Simulation summary

CsZnInCl6 (P312)
functional: PBEsol
lattice constant a: 6.439 Å
lattice constant c: 7.737 Å
density: 3.143 g/cm³
mean distance to the nearest neighbour: 2.567 Å

TeAsCl (P3m1)
functional: DD-r²SCANH
calculated band gap: 1.75 eV

C14H8Fe2N6O4S4 (P-1)
functional: r²SCAN+D3(BJ)
calculated band gap: 1.75 eV

AuNi6Ir (P4/mmm)
functional: LDA
net magnetic moment: 0.22 μB per atom

MgTaOs2 (P4/mmm)
functional: optPBE-vdW
formation energy: -0.22 eV per atom

Hf3SSe2Te3 (P3m1), -0.8% (0001) biaxial strain
functional: r²SCAN+rVV10
density of states within about 0.2 eV of the Fermi level: 0.178 states/eV per atom
energy relative to the unstrained cell: 1.299 meV/atom
mean in-plane stress, positive in tension: -0.852 GPa

HgNaPS4 (I-4)
functional: PBEsol
volume: 26.4 Å³ per atom

half-Heusler PdTiGe
functional: PET-OMat-S (machine-learned potential)
shear modulus (Hill average): 55.39 GPa
Young's modulus (Hill average): 146.2 GPa
energy relative to the Pnma structure: 85.80 meV/atom
Poisson's ratio (Hill average): 0.320
longitudinal speed of sound in a polycrystal: 5.415 km/s
transverse speed of sound in a polycrystal: 2.788 km/s

Al2InSc2N5 (P-1)
functional: PBEsol
mean electron effective mass: 0.64 electron masses

Hg2GeSe4 (I-42m)
functional: PBEsol+D3(BJ)
hole mass (harmonic mean over directions): 0.197 m_e

Bi3InNi2 (Amm2)
functional: r²SCAN
density: 10.28 g/cm³
mean distance to the nearest neighbour: 2.779 Å
lattice constant a: 3.276 Å
lattice constant b: 4.002 Å
lattice constant c: 21.18 Å
mean distance from the Ni site to its first shell of neighbours: 2.857 Å

CClN (Pmmn)
functional: rev-vdW-DF2
mean electron effective mass: 0.94 electron masses

Pt4FePd3 (P4/mmm)
functional: PBEsol
net magnetic moment: 0.46 μB per atom

Pb4SiC3 (P-6m2)
functional: rev-vdW-DF2
formation energy: 1.79 eV per atom

Ga2B2NAs3 (Amm2)
functional: PBEsol
volume: 15.2 Å³ per atom

C7H5Br2NO2 (P-1), ε_[010] = -1%, uniaxial
functional: r²SCAN+D3(BJ)
remark: doubtful
mean electron effective mass: 5.50 electron masses

Fe6InGaB (P-6), spins ferromagnetic
functional: r²SCAN
net magnetic moment: 1.70 μB per atom

W3NbSSe7 (P3m1), at 1.5 GPa
functional: LAK
density of states within about 0.4 eV of the Fermi level: 0.211 states/eV per atom

AlZn2NO2 (Cmc21)
functional: RS-DDH
calculated band gap: 3.76 eV

Rb2GeBr2I2 (I4/mmm)
functional: PET-OMat-S (machine-learned potential)
bulk modulus: 13 GPa

tetrabasic lead sulfate (Pb5SO8), +2% (001) biaxial strain
functional: PBEsol
lattice constant a: 7.492 Å
lattice constant b: 11.90 Å
lattice constant c: 11.38 Å
density: 7.834 g/cm³
mean distance to the nearest neighbour: 1.982 Å
shortest distance from S to its first shell of neighbours: 1.490 Å
measured: Pb5SO8 (P21/c): a = 7.297, b = 11.698, c = 11.498 Å (diffraction, on the paper's own axes); unstrained Pb5SO8 (P21/c): density = 8.15 g/cm³

Ni3Pt5Fe2 (C2/m), ε_[010] = +1%, uniaxial
functional: MACE-MPA-0 (machine-learned potential)
volume: 13.8 Å³ per atom

CuMgRbTe2 (I-4m2), ε_[110] = +2%, uniaxial
functional: r²SCAN
mean electron effective mass: 0.20 electron masses

Nb6FeSn2 (P-62m)
functional: r²SCAN
density: 8.630 g/cm³
mean distance to the nearest neighbour: 2.693 Å
lattice constant a: 7.447 Å
lattice constant c: 3.408 Å
mean distance from the Sn site to its 9 nearest neighbours: 2.869 Å